Computed values

crystal	symmetry	method	result	expt.
KNbSe$_2$	No. 186	DD-r2SCANH with spin-orbit coupling	computed bandgap 1.2 eV	-
FeZrSe	No. 216	r2SCAN	ΔE$_f$ -0.5 eV/atom	-
KCdAs$_3$O$_6$	No. 158	r2SCAN, static, by perturbation theory	d$_{powder}$(ω = 0) 11.19 pm/V; static SHG coefficient d for parallel polarizations in the optimal direction 15.93 pm/V	-
YPb$_3$	No. 221	r2SCAN, intrinsic part, bands filled at 300 K	spin Hall conductivity (r2SCAN) 115 ħ/e S/cm; SHC for spin along the spin-current direction (r2SCAN) 0 ħ/e S/cm	-
KSnSb	P63mc	DD-RSH-CAM with spin-orbit coupling	computed bandgap 0.7 eV	optical gap = 0.54 eV (from a Tauc plot for an indirect gap, at an unstated temperature, by diffuse reflectance)
molybdenum(IV) selenide	No. 157	HSE06	computed bandgap 0.6 eV	MoSe2 (P63/mmc): band gap = 1.09 eV (indirect)
AgInGeSe$_4$	No. 82	r2SCAN+rVV10	ΔE$_f$ -0.4 eV/atom	-
NaTl2InF6	Fm-3m	HSE06 with spin-orbit coupling	computed bandgap 5.4 eV	-
CuPO$_2$F$_2$	No. 63	r2SCAN+rVV10	energy above the lowest-energy combination of other phases 55 meV/atom	-
Li$_2$PdAg$_3$	No. 164	phonons alone in r2SCAN, at 300 K	electron mean free path λ at 300 K (r2SCAN) 31.0 nm	-
CsPdPSe$_4$	No. 140	r2SCAN	high-frequency dielectric constant ε$_∞$ 4.56	-
BaSr2	Immm	isotropic Eliashberg theory in PBEsol	superconducting T$_c$ within the isotropic approximation to Eliashberg theory 0.0 K	-
NaCoSe$_2$	No. 164	r2SCAN	high-frequency dielectric constant ε$_∞$ 11.97; lowest zone-center optical phonon frequency 131 1/cm; maximum phonon frequency ω$_{max}$ 278 1/cm	-
ordered Na$_{0.5}$Li$_{0.5}$MgF$_3$	No. 146	PBEsol	ε(0) 7	-
ThIrP	P-6m2	r2SCAN	net magnetic moment μ 0.0 μ_B/atom	-
Th$_2$BeAlSi$_2$	No. 187	r2SCAN	ΔE$_f$ -0.6 eV/atom	-
B3AsS6	Pa-3	r2SCAN	computed minimum direct band gap 3.21 eV	-
ordered Hf$_{0.5}$Zr$_{0.5}$Si	No. 38	PBEsol	electrical resistivity at 300 K 12 uOhm cm	-
HfCu$_2$Si$_2$	No. 139	r2SCAN	net magnetic moment μ 0.0 μ_B/atom	-
YRhP	No. 62	BEEF-vdW	computed bandgap 0.0 eV	-
Mo$_3$Al$_8$	No. 12	r2SCAN	ΔE$_f$ -0.4 eV/atom	-
Rb$_2$GeO$_3$	No. 36	r2SCAN	volume per atom 20 Å3/atom	Rb2GeO3 (P21/c): volume = 19.72 Å³/atom (diffraction)
phosphoryl nitride	No. 46	HSE06	computed minimum direct band gap 6.18 eV; crystal density 2.51 g/cc; energy above the lowest-energy combination of other phases 31 meV/atom	-
SbAs$_3$Te$_6$	No. 156	HSE06	computed bandgap 0.5 eV	-
LiCaAl$_2$Si$_2$	No. 194	anisotropic Eliashberg theory in PBEsol	anisotropic Eliashberg T$_c$ 0.2 K	-
MoAsP	No. 36	r2SCAN, quasi-harmonic to first order	mean linear thermal expansion coefficient at 300 K from r2SCAN 6.4 ppm/°C; average linear thermal expansion coefficient from 300 to 1000 K calculated with r2SCAN 7.1 ppm/°C; r2SCAN-calculated mean Grüneisen constant at 300 K 1.38	-
NaCa$_2$Sb	No. 166	HSE06	crystal density 2.31 g/cc	-
HfOs$_3$B	No. 221	r2SCAN	TD-DFT optical penetration depth δ$_p$ at λ = 30.4 nm 10.7 nm; TD-DFT optical penetration depth δ$_p$ at λ = 58.4 nm 4.9 nm; reflectivity at 30.4 nm (TDDFT) 2.33 %; reflectivity at 58.4 nm (TDDFT) 39.7 %	-
vanadia	No. 5	r2SCAN	high-frequency dielectric constant ε$_∞$ 5.65; min. optical phonon freq. 68 1/cm; highest zone-centre phonon wavenumber with the longitudinal-optical (LO) correction 1091 1/cm; largest principal refractive index 2.63; largest principal value of Z*(V) 9.38 e	V2O5 (Pmmn): electronic permittivity = 4
CuMgF$_5$	No. 15	r2SCAN	computed Kane parameter E$_p$ for the transition across the lowest direct bandgap 0.00 eV	-
PtTe	No. 160	r2SCAN+rVV10	net magnetic moment μ 0.0 μ_B/atom	-
Cs$_2$SiP$_2$	No. 72	HSE06	computed minimum direct band gap 2.42 eV	-